crystal & symmetry & expt. & theory & mean atomic volume [Å3/atom] \\
\hline
Zn5Rh6Cr & Cmmm & - & r2SCAN & 13.3 \\
BaB4O7 & Pnma & - & r2SCAN & 8.9 \\
CuMn2B2 & P4/mbm & - & r2SCAN & 9.4 \\
Ni2MnIn & Fm-3m & volume 13.96 Å³/atom (diffraction) & r2SCAN & 13.7 \\
Mg2Al2SiO9H4 & P21 & - & r²SCAN+rVV10 & 9.3 \\
TiSc2O5 & Cmc21 & - & r2SCAN & 12.5 \\
monoclinic iron phosphate & - & volume 13.69 Å³/atom (295 K, diffraction) & r²SCAN+U & 13.8 \\
ZnMn3O7·3H2O & R-3 & volume 8.52 Å³/atom (diffraction) & r²SCAN+U+rVV10 & 8.3 \\
MnMgN2 & R-3m & - & r2SCAN & 9.0 \\
ZnC5PO3NH6Cl2 & P21/c & volume 12.99 Å³/atom (110 K, diffraction) & r²SCAN+D4 & 13.0 \\
scheelite-type sodium yttrium molybdate & I-4 & - & r2SCAN & 12.6 \\
chalcopyrite BeSiAs2 & - & - & r²SCAN0 & 18.7 \\
CdGa4P4S & R3m & - & r2SCAN & 21.1 \\
SnIn2Te & I-42d & - & r²SCAN+rVV10 & 35.9 \\
Ti3C2N & Immm & - & r2SCAN & 9.9 \\
LaNb2Os2 & I4/mmm & - & r²SCAN+rVV10 & 20.9 \\